PET-OMat-S (machine-learned potential) predicts that Zr6FeCu5 (Immm, No. 71) has a cell volume per atom of 17.1 Å^3/atom. SevenNet-0 (machine-learned potential) predicts that EuCuBi (P63/mmc) has a cell volume per atom of 26.5 Å^3/atom. r²SCAN predicts that TaZrC2 (C2/m, No. 12) has a cell volume per atom of 12.0 Å^3/atom. HSE06 predicts that 8H-ZnS (P63mc) (-1.2% biaxial strain in the (11-20) plane) has a cell volume per atom of 19.7 Å^3/atom. In the lab, unstrained ZnS (8-layer polytype, P63mc) shows a volume of 19.71 Å³/atom (diffraction). PET-OMat-S (machine-learned potential) predicts that MgHfTe2 (P6_3/mmc, No. 194) has a cell volume per atom of 24.9 Å^3/atom. r2SCAN+D3(BJ)-ATM gives SrSb4O6Br2 (I4/mmm, No. 139) ((001)-plane biaxial strain: -0.75%) a cell volume per atom of 17.8 Å^3/atom. r²SCAN predicts that Ba5Bi2OSe (P4/mmm, No. 123) has a cell volume per atom of 38.1 Å^3/atom. r²SCAN predicts that BaSrZrS4 (I4mm, No. 107) has a cell volume per atom of 27.2 Å^3/atom. PBEsol predicts that Cs2Pb2STe2 (C2/m) has a cell volume per atom of 42.6 Å^3/atom. PBEsol gives GeS2 (I-42d, No. 122) (+3% uniaxial deformation along [001]) a cell volume per atom of 23.3 Å^3/atom. In experiments on unstrained GeS2 (I-42d), the volume is 22.88 Å³/atom (diffraction). LAK gives Pb2AgCuS2F2 (P-4m2, No. 115) a cell volume per atom of 19.0 Å^3/atom. r²SCAN gives GaAl4N2P3 (R3m) (+1.6% biaxial strain in the (10-10) plane) a cell volume per atom of 16.6 Å^3/atom. HSE12s predicts that Sr2CrO3H (Immm, No. 71) (remark: not the ground state) has a cell volume per atom of 12.6 Å^3/atom. r2SCAN+D3(BJ) predicts that C4F12O5Sb2 (C2/c, No. 15) has a cell volume per atom of 13.9 Å^3/atom. Experimentally, it has a volume of 14.76 Å³/atom (diffraction). MACE-MPA-0 (machine-learned potential) predicts that Sn3Ge2Si7 (P3m1, No. 156) ((11-20)-plane biaxial strain: +2%) has a cell volume per atom of 25.0 Å^3/atom. PET-OMat-S (machine-learned potential) gives NbRh6Ga (P4/mmm, No. 123) a cell volume per atom of 14.5 Å^3/atom.